Computed values

AsIn2Sb in No. 156; SevenNet-l3i5 (machine-learned potential); lowest zone-center optical phonon frequency (negative if imaginary): 38.20 cm⁻¹
Heusler MnNi2Sn; DFT (PBE); lowest zone-center optical phonon frequency (negative if imaginary): 129.6 cm⁻¹
AgLi2Sb in No. 225; DFT (PBEsol); lowest zone-center optical phonon frequency (negative if imaginary): 75.75 cm⁻¹
Au2CuSn3 in No. 8; PET-OMat-S (machine-learned potential); lowest zone-center optical phonon frequency (negative if imaginary): 34.44 cm⁻¹
AlInSb2 in No. 115, pressurized to 8 GPa; DFT (PBE); lowest zone-center optical phonon frequency (negative if imaginary): 34.44 cm⁻¹
Cl2CsNa in No. 166, -1.5% isotropic strain within the (0001) plane; DFT (PBE); lowest zone-center optical phonon frequency (negative if imaginary): 68.96 cm⁻¹; average high-frequency dielectric constant: 2.536
H2CdO2 in P-3m1; PET-OMAD-S+D3(BJ) (machine-learned potential); lowest zone-center optical phonon frequency (negative if imaginary): 242.4 cm⁻¹
In2GaP3 in Imm2, on the lattice of In2GaAs3; SevenNet-0 (machine-learned potential); lowest zone-center optical phonon frequency (negative if imaginary): 74.00 cm⁻¹
cubic magnesium germanide; DFT (PBEsol); lowest zone-center optical phonon frequency (negative if imaginary): 217.4 cm⁻¹
MgSiN2 (magnesium silicon nitride) in No. 156; DFT (PBEsol); lowest zone-center optical phonon frequency (negative if imaginary): 202.6 cm⁻¹
Al2As2GaP in No. 119, +2% isotropic strain within the (001) plane; PET-OMAD-S (machine-learned potential); lowest zone-center optical phonon frequency (negative if imaginary): 78.92 cm⁻¹
LuO8Ta2Y in No. 5; MACE-MPA-0 (machine-learned potential); lowest zone-center optical phonon frequency (negative if imaginary): 99.30 cm⁻¹
Al4GaP5 in No. 44; MACE-MPA-0 (machine-learned potential); lowest zone-center optical phonon frequency (negative if imaginary): 88.55 cm⁻¹
Cu2O in Pn-3m; DFT (PBEsol); lowest zone-center optical phonon frequency (negative if imaginary): 52.98 cm⁻¹
rock-salt TiN in Fm-3m, +1.5% uniaxial strain along [111]; r2SCAN meta-GGA; lowest zone-center optical phonon frequency (negative if imaginary): 508.4 cm⁻¹
AgLiO in No. 139; MACE-MPA-0+D3(BJ) (machine-learned potential); lowest zone-center optical phonon frequency (negative if imaginary): 71.06 cm⁻¹
AlInO3 in No. 194, +1% isotropic strain within the (10-10) plane; r2SCAN meta-GGA; lowest zone-center optical phonon frequency (negative if imaginary): 94.22 cm⁻¹
Se (selenium) in No. 152, +1.5% isotropic strain within the (0001) plane; PBEsol+D3(BJ); lowest zone-center optical phonon frequency (negative if imaginary): 139.5 cm⁻¹
Al2LuO6Sc in No. 123; SevenNet-0 (machine-learned potential); lowest zone-center optical phonon frequency (negative if imaginary): -330.6 cm⁻¹
Cd2SSe in No. 156, +2.25% isotropic strain within the (0001) plane; PBE+D3(BJ); lowest zone-center optical phonon frequency (negative if imaginary): 33.37 cm⁻¹
BAlSb2 in P-4m2; DFT (PBEsol); lowest zone-center optical phonon frequency (negative if imaginary): 64.41 cm⁻¹
SnZn2SeTe2 in Cm; MACE-MPA-0 (machine-learned potential); lowest zone-center optical phonon frequency (negative if imaginary): 18.05 cm⁻¹
NiSi2Ti in No. 123; DFT (PBE); lowest zone-center optical phonon frequency (negative if imaginary): 46.85 cm⁻¹
InBr (indium(I) bromide) in No. 63, same cell size and shape as InI; MACE-MPA-0 (machine-learned potential); lowest zone-center optical phonon frequency (negative if imaginary): -36.89 cm⁻¹
CuGe2Na2O6 in No. 14; SevenNet-0 (machine-learned potential); lowest zone-center optical phonon frequency (negative if imaginary): 35.82 cm⁻¹
ScNbO4 (scandium niobate) in No. 14; PET-OMat-S (machine-learned potential); lowest zone-center optical phonon frequency (negative if imaginary): -166.6 cm⁻¹
Al2LuO6Y in No. 164, -1.2% isotropic strain within the (0001) plane; MACE-MPA-0 (machine-learned potential); lowest zone-center optical phonon frequency (negative if imaginary): 94.81 cm⁻¹
rock-salt sodium hydride, uniaxially strained by -1.2% along [001]; PBE+D3(BJ); lowest zone-center optical phonon frequency (negative if imaginary): 551.5 cm⁻¹; average high-frequency dielectric constant: 3.142; zero-frequency electronic refractive index (directional average): 1.773; double refraction (ne − no): -0.008; vs experimental value: unstrained NaH (Fm-3m): refractive index = 1.47 (at 589 nm, 298 K)
C (carbon) in No. 227, -0.5% isotropic strain within the (111) plane; DFT (PBEsol); lowest zone-center optical phonon frequency (negative if imaginary): 1309 cm⁻¹; average high-frequency dielectric constant: 5.860; zero-frequency electronic refractive index (directional average): 2.421; double refraction (ne − no): 0.012; vs experimental value: unstrained C (Fd-3m): electronic permittivity = 5.7; unstrained C (diamond, Fd-3m): refractive index = 2.42 (visible light); unstrained C (graphite, P63/mmc): size of the birefringence = 0.5 (single crystal)
BaCaO6Ti2 in No. 99; PW91; lowest zone-center optical phonon frequency (negative if imaginary): 78.21 cm⁻¹
BaCs2I6Sn in No. 83; PET-OMat-S (machine-learned potential); lowest zone-center optical phonon frequency (negative if imaginary): -68.87 cm⁻¹
Cu3Au-type Au3Fe; WC (remark: not the ground state); lowest zone-center optical phonon frequency (negative if imaginary): 91.49 cm⁻¹